Simulation summary

formula	symmetry	system	functional	remark	result	observed
BaPdIn	P213	-	DFT-PBEsol	-	average volume per atom 30 Å³/atom	-
Ge2Si10H3	-	sheet, with Br for the outermost H	DFT-PBEsol	-	average nearest-neighbor distance 2.311 Å; height difference Δz between the highest and lowest atoms 14.93 Å; nearest-neighbor distance between a substituted site and the rest of the film 2.218 Å	-
Ba₂O₉Si₃Sr	#166	-	SevenNet-l3i5+D3(BJ) (machine-learned potential)	-	average volume per atom 12 Å³/atom	-
Mg2AgInTe4	I-42m	Pb substituting for In, 1 in 5	AM05	doubtful: the moment doesn't fit the electron count, so bands are partly filled on this k-mesh	cell spin magnetic moment 0.856 μB; highest spin moment of any atom 0.082 μB	-
HfAuIn	Cmcm	-	PET-OMAD-S (machine-learned potential)	-	formation enthalpy -0.3 eV atom⁻¹	-
CaIrO₃	#63	(110) surface, 6.0-Å-thick slab	DFT-HSE06	doubtful	calculated band gap 1.0 eV	bulk CaIrO3 (post-perovskite, Cmcm): band gap = 0.34 eV (resistivity)
Ag₂Al₉Ti	#123	Zn_Ag, substitution level 1/8	r²SCAN+rVV10	doubtful: it includes the strain energy of another functional's geometry	ΔE_sub -0.3 eV	-
ordered In₀.₂₅Al₀.₇₅As₀.₅Sb₀.₅	#156	Sn_As (next to 4 Al), substitution level 1/8	optB86b-vdW	doubtful: it includes the strain energy of another functional's geometry	ΔE_sub 1.3 eV	-
CoIrO₆Pb	#149	Cuᵢ⁰, periodic cell with 27 atoms	DFT-PBEsol	-	density of states N(E) averaged over approximately EF ± 0.4 eV 0.644 states/eV per atom; near-EF spin polarization -5.12 %; cell spin magnetic moment 1.79 μB; highest spin moment of any atom 0.295 μB	-
Ba₂Cu₅LaS₆	#12	N_S (3-fold site), substitution level 1/12	PET-OMat-S+D3(BJ) (machine-learned potential)	-	ΔE_sub 2.7 eV	-
CaPbS₂Sn₂Te₂	#74	-	DFT-r2SCAN	-	mean interatomic distance between sulfur and its 6 nearest neighbouring atoms 3.092 Å	-
BaMoO₄	#11	(001) surface, 7.5-Å-thick slab	DFT-r2SCAN	-	E_vac − E_VBM 6.1 eV	-
Na2Tl3Br5	-	(100) film, about 13 Å thick (on the ordered crystal's own axes), with Cs for the outermost Tl	DFT-r2SCAN	-	E_vac − E_VBM 4.9 eV	-
ordered AlP₀.₄As₀.₆	#5	-	DFT-HSE06	-	smallest interatomic separation 2.378 Å	-
ordered ZrBr₁.₅Cl₁.₅	#189	F_Cl, substitution level 1/9	rVV10	-	density of states N(E) averaged over approximately EF ± 0.4 eV 0.627 states/eV per atom	-
GdFeO3-type BiMnO₃	-	-	PET-OMat-S (machine-learned potential)	doubtful: it relaxed to a cell whose proportions differ from the given one's by over 8%	average volume per atom 13 Å³/atom	-